Simulation summary

wurtzite GaN with Ca on 8.33% of the cation sites and Hf on 8.33% of the cation sites, stress-free, one quasi-random Ga40Ca4Hf4N48 cell by LDA (remark: not checked against measurements) => a-axis lattice parameter 3.235 Å, unit-cell edge c 5.183 Å
polar orthorhombic (Pca21) HfO2 with Gd on 6.25% of the cation sites and compensating vacancies on 1.56% of the O sites, stress-free, one quasi-random Hf30Gd2O63 cell by r²SCAN (remark: not checked against measurements) => a-axis lattice parameter 5.267 Å, b-axis lattice constant 5.049 Å, unit-cell edge c 5.092 Å
Pca2₁ ZrO2 with 6.25% Ni on cation sites, compensated by vacancies on 3.12% of O sites, fully relaxed, single Zr30Ni2O62 SQS by LDA (remark: not checked against measurements) => a-axis lattice parameter 5.182 Å, b-axis lattice constant 5.014 Å, unit-cell edge c 5.042 Å
Zr-doped wurtzite AlN with Zr on 6.25% of cation sites and charge-compensating vacancies on 2.08% of cation sites, (0001) epitaxial film, 0% biaxial strain, alloy modeled by one Al44Zr3N48 SQS by GGA-PBEsol (remark: not checked against measurements) => a-axis lattice parameter 3.158 Å, unit-cell edge c 4.960 Å
polar orthorhombic (Pca21) Hf0.5Zr0.5O2, (001) film at +2% biaxial strain, one quasi-random Hf16Zr16O64 cell by GGA-PBEsol (remark: not checked against measurements) => a-axis lattice parameter 5.347 Å, b-axis lattice constant 5.135 Å, unit-cell edge c 4.996 Å
Ir [Fm-3m, cubic] by r²SCAN => a-axis length 3.853 Å
B1-phase Ga0.75Sc0.25N with In occupying 12.5% of cation sites, fully relaxed, single Ga30Sc12In6N48 SQS by LDA (remark: not checked against measurements) => a-axis lattice parameter 4.313 Å
rutile TiO2 with 2 Ga for Ti and 1 O vacancy in 8 formula units, lowest arrangement found, (110) film clamped to the lattice of SnO2, space group P1, the ideal rutile cell's axes a ≤ b by r²SCAN+rVV10 (remark: not checked against measurements; for one orientation of the dopants) => cell length a 4.543 Å, b-axis length 4.584 Å, cell parameter along the c axis 3.201 Å, cell volume per formula unit 33.29 Å^3, largest absolute difference between a cell angle and 90° 2.8 deg
B1-phase Al0.83Sc0.17N with Ga occupying 50% of cation sites, fully relaxed, single Ga24Al16Sc8N48 SQS by r²SCAN+rVV10 => a-axis lattice parameter 4.211 Å
layered hexagonal phase of GaN with a lanthanum cation fraction of 8.33%, constrained to stay flat, in-plane lattice fixed to that of wurtzite (0001) at -2% biaxial strain, one Ga44La4N48 special quasirandom structure by r²SCAN+rVV10 (remark: not checked against measurements) => a-axis lattice parameter 3.183 Å, unit-cell edge c 5.830 Å
charge-compensated Y/Sc co-doped polar orthorhombic ZrO2 (Pca2_1) with Y on 6.25% and Sc on 6.25% of cation sites and vacancies on 3.12% of O sites, fully relaxed, single Zr28Y2Sc2O62 SQS by r²SCAN (remark: not checked against measurements; a more distorted form of the stress-free polar phase is lower) => a-axis lattice parameter 5.279 Å, b-axis lattice constant 5.086 Å, unit-cell edge c 5.135 Å
wurtzite-structure Al0.83Sc0.17N with 8.33% of its cation sites occupied by La, fully relaxed, single Al36Sc8La4N48 SQS by r²SCAN (remark: not checked against measurements) => a-axis lattice parameter 3.261 Å, unit-cell edge c 5.101 Å
wurtzite-structure AlN with 4.17% of its cation sites occupied by B, (0001) epitaxial film, -3% biaxial strain, alloy modeled by one Al46B2N48 SQS by LDA (remark: not checked against measurements) => a-axis lattice parameter 2.975 Å, unit-cell edge c 4.994 Å
LaMg2Cu9 [P63/mmc, hexagonal] by r²SCAN => a-axis length 5.035 Å, unit-cell edge length c 16.095 Å; vs measured: a = 5.073 Å (TbCu9Mg2 type)
B3-type GaN with Sc at 41.7% cation-site occupancy, fully relaxed, single Ga28Sc20N48 SQS by GGA-PBEsol => a-axis lattice parameter 4.644 Å
polar orthorhombic (Pca21) HfO2 with N on 1.56% of the anion sites and F on 1.56% of the anion sites, fully relaxed Hf32O62NF supercell by r²SCAN (remark: not checked against measurements) => a-axis lattice parameter 5.248 Å, b-axis lattice constant 5.034 Å, unit-cell edge c 5.067 Å
ZrCd [P4/nmm, tetragonal] by r²SCAN => a-axis length 3.142 Å, unit-cell edge length c 8.847 Å; vs measured: a = 3.124, c = 8.75 Å (B11)
oxygen-deficient, yttrium-doped HfO2 in the polar Pca21 structure (compensating vacancies on 3.12% of O sites, dopants on 12.5% of cation sites and filling adjacent cation layers one by one along the c axis), fully relaxed Hf28Y4O62 supercell by HSE (remark: not checked against measurements; a more distorted form of the stress-free polar phase is lower) => a-axis lattice parameter 5.246 Å, b-axis lattice constant 5.080 Å, unit-cell edge c 5.112 Å
RhTe2 [Pa-3] by r²SCAN => a-axis length 6.502 Å; vs measured: a = 6.441 Å (pyrite, low-temperature form)
Ruddlesden-Popper Sr4Ti3O10 with 1 Al for Ti and 1 Nb for Ti in 2 formula units, lowest arrangement found, stress-free, space group Cmmm, the ideal Ruddlesden-Popper cell's axes a ≤ b by r²SCAN+rVV10 (remark: not checked against measurements) => cell length a 3.886 Å, b-axis length 3.886 Å, cell parameter along the c axis 28.126 Å, cell volume per formula unit 212.36 Å^3, average cation–anion–cation bond angle between linked octahedra 179.1 deg
B1-phase AlN with B occupying 20.8% of cation sites, fully relaxed, single Al38B10N48 SQS by r²SCAN (remark: not checked against measurements) => a-axis lattice parameter 4.059 Å
CaTiO3 perovskite (2 Sc_Ti + 1 O vacancy per 8 f.u.), lowest-energy configuration found, zero stress, space group P1, pseudocubic axes with a ≤ b ≤ c by r²SCAN+rVV10 (remark: not checked against measurements) => cell length a 3.832 Å, b-axis length 3.834 Å, cell parameter along the c axis 3.905 Å, cell volume per formula unit 57.37 Å^3, average cation–anion–cation bond angle between linked octahedra 151.4 deg, largest absolute difference between a cell angle and 90° 0.4 deg
Ge-doped layered hexagonal Al0.75Sc0.25N with charge-compensating cation vacancies (Ge on 6.25%, vacancies on 2.08% of cation sites), layers held flat, fully relaxed, single Al32Sc12Ge3N48 SQS by r²SCAN (remark: not checked against measurements) => a-axis lattice parameter 3.398 Å, unit-cell edge c 4.284 Å
L12 LaTl3 by GGA-PBEsol => a-axis length 4.795 Å; vs measured: a = 4.803 Å (L1_2)
charge-compensated Y/Ce co-doped polar orthorhombic HfO2 (Pca2_1) with Y on 6.25% and Ce on 3.12% of cation sites and vacancies on 1.56% of O sites, fully relaxed, single Hf29Y2CeO63 SQS by r²SCAN+rVV10 => a-axis lattice parameter 5.251 Å, b-axis lattice constant 5.046 Å, unit-cell edge c 5.084 Å
wurtzite-structure GaN containing 4.17 at.% magnesium and 4.17 at.% germanium relative to total cations, fully relaxed, single Ga44Mg2Ge2N48 SQS by HSE (remark: not checked against measurements) => a-axis lattice parameter 3.189 Å, unit-cell edge c 5.180 Å
wurtzite AlN with 4.17% Zn on the cation sublattice and 4.17% O on the anion sublattice, fully relaxed, single Al46Zn2N46O2 SQS by GGA-PBEsol (remark: not checked against measurements) => a-axis lattice parameter 3.117 Å, unit-cell edge c 4.993 Å
wurtzite-structure GaN with 16.7% of its cation sites occupied by Gd, fully relaxed, single Ga40Gd8N48 SQS by GGA-PBEsol (remark: not checked against measurements) => a-axis lattice parameter 3.293 Å, unit-cell edge c 5.270 Å
wurtzite-structure AlN containing 16.7 at.% zinc and 16.7 at.% silicon relative to total cations, fully relaxed, single Al32Zn8Si8N48 SQS by GGA-PBEsol (remark: not checked against measurements) => a-axis lattice parameter 3.105 Å, unit-cell edge c 5.008 Å
Pca2₁ ZrO2 with 6.25% Sc on cation sites, compensated by vacancies on 1.56% of O sites, (001) epitaxial film, +2% biaxial strain, alloy modeled by one Zr30Sc2O63 SQS by r²SCAN+rVV10 (remark: not checked against measurements) => a-axis lattice parameter 5.365 Å, b-axis lattice constant 5.161 Å, unit-cell edge c 5.035 Å
zinc blende GaN with B on 25% of the cation sites, stress-free, one quasi-random Ga36B12N48 cell by GGA-PBEsol (remark: not checked against measurements) => a-axis lattice parameter 4.281 Å
Nb3Ga2 [P4/mbm, tetragonal] by r²SCAN => a-axis length 6.905 Å, unit-cell edge length c 3.511 Å; vs measured: a = 6.922, c = 3.5 Å (diffraction)